1. NbMoS4 (Pmmn): LDA (remark: doubtful) density of states within about 0.4 eV of the Fermi energy 0.449 states/eV per atom
2. TlInP2 (Cm), germanium-for-indium substitution (Ge_In), -2% biaxial strain in the (11-20) plane (cubic {110}), 1 in 9 substituted: PET-OMAD-S (machine-learned potential) substitutional energy 0.42 eV
3. SrMnCoAs2 (I-4m2), Fe substituting for Mn, 1 in 5: vdW-DF (remark: doubtful: it includes the strain energy of another functional's geometry) substitutional energy -0.03 eV
4. α-cristobalite-like carbon dioxide (P4_12_12), neutral vacant carbon site (Va_C), in the oxygen-rich limit, using a cell of 24 atoms: SevenNet-0 (machine-learned potential) formation energy E_f 4.37 eV
5. BiSeCl (Pnma): AM05 (remark: doubtful: it includes the strain energy of another functional's geometry) formation energy -0.69 eV/atom
6. Na2NiAlF7 weberite, neutral vacant nickel site (Va_Ni), 44-atom simulation cell: r²SCAN (remark: doubtful) total spin moment ms of the cell 4 μB, largest local spin magnetic moment μ_spin 1.418 μB
7. zinc-blende BP (F-43m), (110) surface, 11.3 Å film: rSCAN E_vac − E_CBM 5.33 eV
8. ordered Cs0.5Rb0.5SbO3 (Fm-3m): BLYP V/N 15.1 A^3/atom
9. FeNiB2 (P21/m), (010) surface, 6.0 Å film: GGA-PBEsol (remark: doubtful) surface energy 3.31 J m⁻²
10. RuRhAgAl (F-43m): PET-OMat-S (machine-learned potential) VRH shear modulus G 49.66 GPa, aggregate Young's modulus Y (VRH) 136.1 GPa, second-order elastic constant C11 202.8 GPa, second-order elastic constant C12 161.4 GPa, second-order elastic constant C44 87.97 GPa, ν_VRH 0.370
11. NaLi2PS4 (I-4), arsenic-for-sulfur substitution (As_S), sublattice concentration 1/16: LAK total spin moment ms of the cell 1 μB, largest local spin magnetic moment μ_spin 0.376 μB
12. antiperovskite Ti3InC (Pm-3m): revTPSS density of states within about 0.4 eV of the Fermi energy 0.703 states/eV per atom
13. rock-salt TiN (Fm-3m), Nb substituting for Ti, 1 in 16: GGA-PBE density of states within about 0.4 eV of the Fermi energy 0.416 states/eV per atom
14. Ti2HfCN2 (I4/mmm), neutral vacant titanium site (Va_Ti), 30-atom simulation cell: GGA-PBEsol mean outward displacement of first-shell atoms from the defect site 0.113 Å, displacement d_max of the most displaced host atom 0.156 Å
15. MgBC (P-6m2), (11-20) slab, 4.3 Å thick film: PBE+D3(BJ) WF 3.57 eV
16. tetragonal strontium titanium oxide (I4/mcm): GGA-PBE V/N 12.2 A^3/atom [measured: volume = 11.84 Å³/atom (diffraction)]